Computed values

According to HSE06, CdAl$_{4}$Sb$_{4}$Te (R3m, no. 160) has a calculated smallest direct gap of 1.859 eV.

At the r²SCAN level, In4B3P7 (Imm2) (at 6 GPa) shows a calculated smallest direct gap of 0.586 eV.

According to SOGGA11-X, Tl$_{2}$SnH$_{5}$F (I4mm, no. 107) has a calculated smallest direct gap of 4.207 eV and a median energy of the optical transitions of 8.088 eV.

At the r²SCAN level, ordered Hf$_{0.5}$Ti$_{0.5}$O$_{2}$ (Pm, no. 6) (lattice fixed to that of HfZrO$_{4}$) shows a calculated smallest direct gap of 2.778 eV.

At the HSE12s level, Mg$_{4}$SiGeO$_{8}$ (F-43m, no. 216) (+1.5% (001) biaxial strain) shows a calculated smallest direct gap of 6.237 eV.

According to HSE12s, SbN9 (R-3) (at 2 GPa) has a calculated smallest direct gap of 3.569 eV and a median energy of the optical transitions of 6.660 eV.

At the HSE06 level, KMgCuS2 (P2/c) shows a calculated smallest direct gap of 3.676 eV.

According to sX-LDA, a two-dimensional (2D) nanosheet of ordered PbSe$_{0.5}$Te$_{0.5}$ (lattice fixed to that of Sn$_{2}$SeTe) has a calculated smallest direct gap of 0.998 eV.

According to HSEsol, CaBePH (P3m1, no. 156) has a calculated smallest direct gap of 2.888 eV and a hole mass (harmonic mean over directions) of 0.390 m_e.

According to HSE06+D3(BJ), C$_{2}$N$_{2}$S (Pbca, no. 61) (+3% biaxial strain in (100), no Poisson relaxation) has a calculated smallest direct gap of 5.095 eV and a hole mass (harmonic mean over directions) of 4.781 m_e.

According to HSE06+D3(BJ), CH$_{7}$F$_{5}$N$_{6}$O$_{2}$S (P-1, no. 2) (at p = 3 GPa) has a calculated smallest direct gap of 4.695 eV.

According to B1WC, Cs3ScF6 (Fm-3m) has a calculated smallest direct gap of 8.268 eV.

At the PBEsol level, PbHg$_{3}$Te$_{4}$ (P-43m, no. 215) (remark: doubtful: the gap is so narrow that the bands may be crossed or inverted) shows a calculated smallest direct gap of 0.672 eV.

Experimentally, GaS (3-layer polytype, R-3m) has a band gap of 2.55 eV (film, room-temperature photoluminescence). At the B3PW91 level, gallium(II) sulfide (GaS) (R-3m, no. 166) (under uniaxial strain of +1.2% in the [11-20] direction) shows a calculated smallest direct gap of 2.819 eV.

In the lab, unstrained Se (P3221) shows a smallest direct gap of 1.95 eV (at an unstated temperature). According to evGW0@r²SCAN, selenium (Se) (C222$_{1}$, no. 20) (under uniaxial strain of +0.5% in the [100] direction) has a calculated smallest direct gap of 2.246 eV.

In the lab, CdIn2S4 (spinel, Fd-3m) shows a smallest direct gap of 2.62 eV (300 K, allowed transition, optical). According to CAM-B3LYP, cadmium indium sulfide (CdIn$_{2}$S$_{4}$) (R3m, no. 160) has a calculated smallest direct gap of 3.195 eV.

When C22F14 (P21/c) is measured, the band gap is 2.5 eV (film, 10 nm). At the HSE06+D3 level, perfluoropentacene (C$_{22}$F$_{14}$) (P2$_{1}$/c, no. 14) (-3% (010) biaxial strain) shows a calculated smallest direct gap of 1.276 eV, an energy relative to the unstrained cell of 1.477 meV/atom and a mean in-plane stress, positive in tension of -0.712 GPa.

At the M11 level, Cd3Pb3S2Se4 (P3m1) shows a calculated smallest direct gap of 6.255 eV.

According to r²SCAN, ordered Sn$_{0.75}$Ge$_{0.25}$Te (P2/c, no. 13) (+3% [001] uniaxial strain, lateral dimensions fixed) has a calculated smallest direct gap of 0.194 eV.

According to r²SCAN, hexagonal tungsten disilicide (P6$_{2}$22, no. 180) (+2% [0001] uniaxial strain, lateral dimensions fixed) has a calculated smallest direct gap of 0.784 eV.

At the HSE06 level, Sc5AgS8 (F-43m) shows a calculated smallest direct gap of 2.453 eV.

According to SCAN, Sn$_{5}$SSe$_{3}$Te (I4mm, no. 107) (at p = 1.5 GPa) (remark: doubtful: the gap is so narrow that the bands may be crossed or inverted) has a calculated smallest direct gap of 0.142 eV.

According to PBE0, ordered Cd$_{0.25}$Hg$_{0.75}$Te (R3m, no. 160) has a calculated smallest direct gap of 0.567 eV.

At the HSE06 level, Cd$_{2}$Mg$_{4}$S$_{5}$Se (P3m1, no. 156) (sheared by +4.5% between the [11-20] and [0001] axes) shows a calculated smallest direct gap of 2.277 eV, a hole mass (harmonic mean over directions) of 0.499 m_e, an energy relative to the unstrained cell of 2.616 meV/atom and a shear stress of 0.768 GPa.